Computed values

HfSe (space group P-6m2, No. 187), same cell size and shape as HfS by DFT-r2SCAN (remark: without LO-TO splitting) → top optical phonon 275 cm⁻¹
AlCNi3 (space group Pm-3m, No. 221), ε_biax = -0.75% in the (001) plane by MACE-MPA-0 (machine-learned potential) → energy relative to the unstrained cell 1.413 meV/atom, mean in-plane stress, positive in tension -2.865 GPa
ordered Mg0.5Zn0.5F2 (space group P-421m, No. 113), ε_biax = +2% in the (001) plane by DFT-PBE → energy relative to the unstrained cell 3.448 meV/atom, mean in-plane stress, positive in tension 2.743 GPa
rock salt ClRb by GW (G0W0 from LDA) → theoretical smallest direct gap 7.671 eV [experimental value: band gap = 8.29 eV]
HfLi8O6 (space group R-3, No. 148), ε_biax = -1% in the (0001) plane by DFT-PBEsol (remark: doubtful) → mean electron mass 1.53 electron masses
infinite-layer CaFeO2 (space group P4/mmm, No. 123) by DFT-PBEsol → elastic constant C12 89.38 GPa, elastic constant C13 57.94 GPa, elastic constant C33 170.8 GPa, elastic constant C44 60.50 GPa, largest spin moment on one atom 2.553 μB, Poisson's ratio (Hill average) 0.230
AlEuGa3 (space group I4mm, No. 107) by SevenNet-0 (machine-learned potential) → energy of formation -0.4 eV per atom
LiNaO6Ta2 (space group R32, No. 155) by DFT-PBE → shear modulus (Hill average) 86.83 GPa, Young's modulus (Hill average) 215.5 GPa, elastic constant C11 261.6 GPa, elastic constant C12 51.20 GPa, elastic constant C13 90.27 GPa
GeO2 (space group P6422, No. 181) by DFT-PBEsol → volume 17 Å³ per atom [experimental value: GeO2 (P42/mnm): volume = 9.26 Å³/atom (diffraction)]
HfNi2Si2 (space group I4/mmm, No. 139), uniaxial strain ∥ [001]: +2% by DFT-PBEsol → volume 13 Å³ per atom
LuGa2AlO6 (space group R3) by PW91 (remark: doubtful: it includes the strain energy of another functional's geometry) → energy of formation -2.5 eV per atom
NiFe (space group Pm-3m) by rSCAN (remark: doubtful: it includes the strain energy of another functional's geometry) → energy relative to the CuPt type structure 41.34 meV/atom
AsCd2Cl (space group P3m1, No. 156), ε_biax = +2.4% in the (0001) plane by DFT-PBE → strain normal to the (0001) plane -2.476 %
ReS3TeW (space group P3m1, No. 156) by r2SCAN+rVV10 → density of states within about 0.2 eV of the Fermi level 0.342 states/eV per atom
monoclinic BaBiO3 (space group C2/m) by revTPSS → energy of formation -1.9 eV per atom
AgBiHgS3 (space group Cc, No. 9) by mBJ → mean electron mass 0.77 electron masses
In4NPAs2 (space group Cm), +2.4% biaxial strain in the (001) plane by PET-OMAD-S (machine-learned potential) → volume 24 Å³ per atom
Ge2O4S2Zr (space group P1, No. 1) by DFT-PBEsol → volume 17 Å³ per atom
Ge2Si2TaTi (space group F222, No. 22) by PET-OMAD-S (machine-learned potential) → energy of formation -0.5 eV per atom
TiNiSi2 (space group P4/mmm), +1.5% biaxial strain in the (001) plane by DFT-r2SCAN → density of states within about 0.2 eV of the Fermi level 0.443 states/eV per atom, energy relative to the unstrained cell 4.880 meV/atom, mean in-plane stress, positive in tension 4.131 GPa
α-SnCN2H5I3 (space group Amm2, No. 38), uniaxial strain ∥ [010]: +3% by DFT (LDA) → theoretical smallest direct gap 0.344 eV
AgMo3 (space group Pm-3m, No. 221) by DFT-r2SCAN → volume 16 Å³ per atom
zinc blende InP by MACE-MPA-0 (machine-learned potential) → Vickers hardness (empirical estimate) 4.310 GPa, longitudinal speed of sound in a polycrystal 4.856 km/s, transverse speed of sound in a polycrystal 2.510 km/s, elastic Debye temperature 279.8 K [experimental value: Knoop hardness = 535 kgf/mm², or 5.25 GPa (cubic, 298 K), longitudinal speed of sound = 5.13 km/s, transverse speed of sound = 3.08 km/s, Debye temperature = 321 K (zincblende, 0 K)]
C3NTi4 (space group R-3m, No. 166), ε_biax = -0.75% in the (0001) plane by MACE-MPA-0 (machine-learned potential) → volume 10 Å³ per atom